First-principles data

1. tetragonal Ca2Bi (I4/mmm): GGA-PBE formation energy -0.78 eV/atom
2. eta-AuSn4 (Ccce): r²SCAN (remark: doubtful: it includes the strain energy of another functional's geometry) formation energy 0.02 eV/atom; vs experiment: AuSn4 (Aea2): formation enthalpy = -39.5 kJ/mol (by solution calorimetry)